DFT results

Crystal, Symmetry, Theory, Remark, Result, expt.
CsKCa2P2 (cesium potassium calcium phosphide), "Pmmm, orthorhombic", PET-MAD-S 1.6 (machine-learned potential), -, G_H 14.56 GPa; E_VRH 37.02 GPa, -
WP (tungsten phosphide), "P-6m2, hexagonal", PET-OMAD-S (machine-learned potential), -, G_H 124.5 GPa; E_VRH 319.2 GPa; single-crystal elastic constant C11 331.1 GPa; single-crystal elastic constant C12 138.6 GPa; single-crystal elastic constant C13 217.5 GPa; single-crystal elastic constant C33 481.9 GPa, -
CsBa2PCl2, "P-6m2, hexagonal", PET-OMat-S (machine-learned potential), -, G_H 10.81 GPa; E_VRH 28.00 GPa; single-crystal elastic constant C11 38.93 GPa; single-crystal elastic constant C12 19.15 GPa; single-crystal elastic constant C13 11.50 GPa; single-crystal elastic constant C33 43.09 GPa, -
La2FeAlO6 (lanthanum iron aluminum oxide), "R-3, rhombohedral", SevenNet-l3i5 (machine-learned potential), -, G_H 74.55 GPa; E_VRH 190.5 GPa; single-crystal elastic constant C11 253.2 GPa; single-crystal elastic constant C12 107.5 GPa; single-crystal elastic constant C13 71.81 GPa; single-crystal elastic constant C33 274.6 GPa, -
NiRu3Al3, Cm, PET-OMat-S (machine-learned potential), -, G_H 89.92 GPa; E_VRH 233.5 GPa, -
rock salt NbC, "Fm-3m, cubic", PET-MAD-S 1.6 (machine-learned potential), -, G_H 104.5 GPa; E_VRH 269.5 GPa; single-crystal elastic constant C11 495.4 GPa; single-crystal elastic constant C12 71.99 GPa; single-crystal elastic constant C44 62.39 GPa, "shear modulus 198 GPa (room-temperature experiment of Brown et al. 1966), Young's modulus 580 GPa, C11 620 GPa (rock salt, single crystal), C12 200 GPa (rock salt, single crystal), C44 150 GPa (rock salt, single crystal)"
HgZnSeTe, "P3m1, trigonal", GGA-PBEsol, -, G_H 16.55 GPa; E_VRH 44.53 GPa; single-crystal elastic constant C11 66.36 GPa; single-crystal elastic constant C12 37.21 GPa; single-crystal elastic constant C13 33.39 GPa; single-crystal elastic constant C33 93.16 GPa, -
PdNi3GeSi3, "Pm, monoclinic", PET-OMat-S (machine-learned potential), -, G_H 57.20 GPa; E_VRH 151.9 GPa; VRH Poisson's ratio 0.328; longitudinal sound velocity v_l (polycrystalline) 5.703 km/s; polycrystalline shear wave velocity 2.885 km/s; Debye temperature derived from elastic moduli 406.7 K, -
intermetallic PtCuAl3, "P-3m1, trigonal", EAM (force field), doubtful: it relaxed to a cell whose proportions differ from the given one's by over 8%, G_H 10.42 GPa; E_VRH 30.09 GPa; single-crystal elastic constant C11 104.9 GPa; single-crystal elastic constant C12 99.88 GPa; single-crystal elastic constant C13 61.97 GPa; single-crystal elastic constant C33 142.4 GPa, -
MgZn2S2Se, "P3m1, trigonal", SevenNet-0 (machine-learned potential), -, G_H 24.19 GPa; E_VRH 63.97 GPa; single-crystal elastic constant C11 94.16 GPa; single-crystal elastic constant C12 46.51 GPa; single-crystal elastic constant C13 37.73 GPa; single-crystal elastic constant C33 107.4 GPa, -
BeCdSeTe, "P3m1, trigonal", PET-MAD-S 1.6 (machine-learned potential), -, G_H 24.52 GPa; E_VRH 63.42 GPa; single-crystal elastic constant C11 81.23 GPa; single-crystal elastic constant C12 34.56 GPa; single-crystal elastic constant C13 28.54 GPa; single-crystal elastic constant C33 119.0 GPa, -
ZnSnO3 (zinc tin oxide), "C2/m, monoclinic", MACE-MPA-0 (machine-learned potential), -, G_H 60.68 GPa; E_VRH 154.3 GPa, -
intermetallic Co3Pt2Pd3, "P4mm, tetragonal", EAM (force field), -, G_H 64.08 GPa; E_VRH 175.8 GPa; single-crystal elastic constant C11 292.2 GPa; single-crystal elastic constant C12 203.5 GPa; single-crystal elastic constant C13 203.6 GPa; single-crystal elastic constant C33 254.1 GPa, -
PbPt2O3 (lead platinum oxide), "Cmmm, orthorhombic", MACE-MPA-0 (machine-learned potential), -, G_H 24.35 GPa; E_VRH 67.04 GPa; VRH Poisson's ratio 0.377; longitudinal sound velocity v_l (polycrystalline) 3.319 km/s; polycrystalline shear wave velocity 1.477 km/s; Debye temperature derived from elastic moduli 196.9 K, -
Ba3ZrTi2O9 (barium zirconium titanium oxide), "P-3m1, trigonal", GGA-PBEsol, -, G_H 108.5 GPa; E_VRH 269.3 GPa; single-crystal elastic constant C11 318.7 GPa; single-crystal elastic constant C12 101.7 GPa; single-crystal elastic constant C13 100.8 GPa, -
ZrSn2GeO8, "Cmm2, orthorhombic", SevenNet-0 (machine-learned potential), -, G_H 89.13 GPa; E_VRH 230.0 GPa; VRH Poisson's ratio 0.290; longitudinal sound velocity v_l (polycrystalline) 7.038 km/s; polycrystalline shear wave velocity 3.828 km/s; Debye temperature derived from elastic moduli 554.7 K, -